DFT results

[r2SCAN+D3(BJ)] Ba₂N (dibarium nitride) [R-3m, No. 166]: lowest zone-center optical phonon frequency (negative if imaginary) = 61.76 cm^-1
[PBE0] W₂ZnY₂Pb₂O₁₂ [R-3, No. 148], +0.5% equibiaxial strain in (0001): calculated lowest direct bandgap = 4.486 eV
[RS-DDH] Nb12WO33 [C2], -0.5% biaxial strain in the (100) plane: calculated bandgap energy = 3.8 eV
[TASK] MoLi₂Se₄ [Fd-3m, No. 227]: harmonic average of the effective mass of holes over crystal directions = 0.477 m₀
[GGA-PBEsol] Ag₅FCl₄ [I4/mmm, No. 139], +1.2% equibiaxial strain in (001): energy relative to the unstrained structure = 0.805 meV per atom, direction-averaged in-plane stress σ_ip (positive for tension) = 0.620 GPa
[WC] CuAu-ordered copper gallium sulfide [P-4m2, No. 115] (remark: without LO-TO splitting): highest-frequency Γ mode without LO–TO splitting = 345 cm^-1; vs lab value: CuGaS2 (chalcopyrite, I-42d): highest zone-centre phonon = 372 cm⁻¹ (Raman spectroscopy)
[SG4] RuB (ruthenium monoboride) [Immm, No. 71]: D(E) averaged from about 0.2 eV below to about 0.2 eV above E_F = 0.293 states/eV per atom, average electron speed at the Fermi level = 6.400 10⁵ m/s
[GGA-PBEsol] Cd₈RhU₂ [P4/mmm, No. 123]: formation energy = 0.2 eV/atom
[DFT-LDA] Sn₂Ni₂Sr [I4/mmm, No. 139]: D(E) averaged from about 0.2 eV below to about 0.2 eV above E_F = 0.649 states/eV per atom
[PET-OMat-S (machine-learned potential)] Cu₄Ni₅Ru [P4/mmm, No. 123]: C44 = 120.1 GPa, VRH Poisson's ratio = 0.316, longitudinal acoustic velocity (polycrystalline average) = 5.569 km/s, polycrystalline shear wave velocity = 2.890 km/s, Debye temperature derived from elastic moduli = 427.2 K
[r2SCAN+D3(BJ)] VPO₅ (vanadyl phosphate) [P4/nmm, No. 129]: harmonic average of the effective mass of holes over crystal directions = 1.837 m₀, optical transition energy (median) = 6.065 eV
[HSE] ordered Ir₂Si₀.₅Ge₀.₅ [Pmn2₁, No. 31], sheared by +5.4% between the [100] and [001] axes: calculated bandgap energy = 0.0 eV
[GGA-PBEsol] In₂CuCoNi₂ [P3m1, No. 156], (0001) in-plane biaxial strain of +3%, no out-of-plane cell relaxation: net magnetic moment μ = 0.2 μB per atom
[r2SCAN+rVV10] PtTiTe₄ [P2/m, No. 10], at 2 GPa: D(E) averaged from about 0.2 eV below to about 0.2 eV above E_F = 0.525 states/eV per atom
[r²SCAN] ordered SnPbS₀.₅Se₁.₅ [P3m1, No. 156], at 3 GPa: volume = 32 Å³/atom
[r²SCAN] Al₇Co₂Nb₂Ta [Cm, No. 8], uniaxially strained by -0.75% along [010]: lattice parameter along the a axis = 13.49 angstrom, b-axis lattice constant = 5.365 angstrom, lattice parameter c = 4.906 angstrom, ρ_calc = 6.311 g cm⁻³, mean nearest-neighbour (NN) spacing = 2.633 angstrom, min. Ta–1NN distance = 2.659 angstrom
[r²SCAN] SnAuScS₄ [Imma, No. 74]: formation energy = -1.0 eV/atom
[HSE06+D3(BJ)] C₁₀H₁₂N₂ [P2₁/c, No. 14], at 1 GPa: m_e* = 1.23 m₀
[MACE-MPA-0 (machine-learned potential)] Al₃SiCP₂N [Pm, No. 6]: VRH shear modulus G = 56.51 GPa, VRH Young's modulus = 146.4 GPa, VRH Poisson's ratio = 0.295, empirically estimated Vickers hardness = 8.533 GPa, longitudinal acoustic velocity (polycrystalline average) = 8.372 km/s, polycrystalline shear wave velocity = 4.511 km/s
[HISS] MoHf₃C₄ [I4/mmm, No. 139]: D(E) averaged from about 0.2 eV below to about 0.2 eV above E_F = 0.260 states/eV per atom
[AM05] Mg4Pt3Al [P4/mmm]: D(E) averaged from about 0.2 eV below to about 0.2 eV above E_F = 0.318 states/eV per atom
[rVV10+U] β-triuranium octoxide: largest single-site spin moment (m_max) = 0.889 Bohr magnetons, energy per atom referenced to the Cmmm structure = -87.56 meV per atom
[r²SCAN] Al₇P₄Sb₃ [R3, No. 146]: harmonic average of the effective mass of holes over crystal directions = 0.334 m₀
[optB86b-vdW] Cu₄CoTa [F-43m, No. 216]: D(E) averaged from about 0.2 eV below to about 0.2 eV above E_F = 0.401 states/eV per atom
[GGA-PBEsol] rock-salt ScN [Fm-3m], +1.5% biaxial strain in the (110) plane, other dimensions held: D(E) averaged from about 0.2 eV below to about 0.2 eV above E_F = 0.027 states/eV per atom, energy relative to the unstrained structure = 8.101 meV per atom, direction-averaged in-plane stress σ_ip (positive for tension) = 7.538 GPa
[DFT-LDA] Ni₅Rh₃ [I-4m2, No. 119] (remark: doubtful: it includes the strain energy of another functional's geometry): formation energy = 0.1 eV/atom
[MS2] ordered ZrTe₀.₅Se₀.₅ [P-6m2, No. 187]: D(E) averaged from about 0.2 eV below to about 0.2 eV above E_F = 0.363 states/eV per atom, average electron speed at the Fermi level = 3.488 10⁵ m/s
[GGA-PBEsol] CuCo₅Ag₂ [Cmmm, No. 65]: net magnetic moment μ = 1.1 μB per atom
[GGA-PBEsol] Ga₂Co₃Mn [P-3m1, No. 164]: net magnetic moment μ = 0.7 μB per atom
[EAM (force field)] Mo₃W₄ [I4/mmm, No. 139]: lowest zone-center optical phonon frequency (negative if imaginary) = 76.35 cm^-1
[PET-MAD-S 1.6 (machine-learned potential)] TaV6 [I4/mmm], on the lattice of TaNb6: bulk elastic modulus = 64 GPa
[GGA-PBEsol] Cu2MnHfS4 [I-42m], +1% biaxial strain in the (010) plane: net magnetic moment μ = 0.0 μB per atom